Computed values

With r2SCAN+D3(BJ), we obtain for In2AlAs3 (P3m1) a calculated Eg of 0.79 eV. Calculations on InAl2PAs2 (Imm2) with HSE06@PBE yield a calculated Eg of 1.81 eV. With HSE06@PBE, we obtain for LiBaB3S6 (Cc) (under biaxial strain of +3% in the (001) plane, other dimensions fixed) a calculated Eg of 3.98 eV. With DFT-r2SCAN, we obtain for Ba2HfZrO6 (Fm-3m) a calculated Eg of 3.97 eV. Calculations on MoRu9 (P-6m2) with DFT-PBE yield a calculated Eg of 0.00 eV. Calculations on WMo3S8 (Cmcm) with HSE06@PBE yield a calculated Eg of 1.29 eV. With DFT-r2SCAN, we obtain for LiMg2Ag (Fm-3m) (-0.75% uniaxial strain along [111]) a calculated Eg of 0.00 eV. With WC, we obtain for YInAlN3 (Imm2) a calculated Eg of 1.18 eV. In the lab, Se (P3121) shows a band gap of 1.77 eV (hexagonal). Calculations on selenium (Se) (P3121) with LDA+SOC yield a calculated Eg of 0.25 eV. Calculations on PbTiO3 (Pm-3m) (on the lattice of PbHfO3) with GLLB-SC yield a calculated Eg of 3.20 eV. Calculations on an atomically thin sheet of NbWReS6 (biaxially strained in plane by +1.2%) with DFT-r2SCAN yield a calculated Eg of 1.10 eV. With HSE06@PBE, we obtain for InAl2N3 (P3m1) (at the lattice parameters of GaAl2N3) a calculated Eg of 2.77 eV. With GW (G0W0@PBE), we obtain for 3C-germanium carbide (under biaxial strain of +2% in the (001) plane) a calculated Eg of 1.92 eV. In the lab, SiSe2 (phase not stated) shows a band gap of 2.4 eV. Calculations on orthorhombic SiSe2 (Ibam) with HSE06@PBE yield a calculated Eg of 2.60 eV. With DFT-PBE, we obtain for SnSiO4 (Cmmm) (+4.5% shear deformation between [010] and [100]) a calculated Eg of 2.21 eV. With DFT-r2SCAN, we obtain for an atomically thin sheet of SbGaSe2Te (biaxially strained in plane by +1%) a calculated Eg of 0.24 eV. Experiment gives unstrained ZnSe0.5Te0.5 (alloy, F-43m) a band gap of 2.12 eV. With HSE06@PBE, we obtain for Zn2SeTe (P3m1) (uniaxial strain ∥ [0001]: -3.6%, transverse dimensions constant) a calculated Eg of 1.50 eV. Measurements on GaP (wurtzite, P63mc) find a band gap of 2.13 eV (nanostructure, 4 K). Calculations on wurtzite GaP (P63mc) (+4.5% biaxial strain in the (11-20) plane, other dimensions held) with GW (G0W0@PBE) yield a calculated Eg of 1.62 eV. With r2SCAN+rVV10, we obtain for NbW3S2Se6 (P3m1) (under biaxial strain of +1.2% in the (0001) plane) a calculated Eg of 0.00 eV. With HSEsol, we obtain for HfZrGe2O8 (P-4m2) (on the lattice of HfZrTi2O8) a calculated Eg of 4.45 eV. Calculations on Al4Se3S (P3m1) with PBE0@PBE yield a calculated Eg of 2.56 eV. With TPSS, we obtain for NiFe (Pm-3m) a calculated Eg of 0.00 eV. With HSE06@PBE, we obtain for LaBiAl2O6 (R32) a calculated Eg of 3.91 eV. With PBE0@PBE, we obtain for an atomically thin sheet of gallium nitride (GaN) a calculated Eg of 4.14 eV.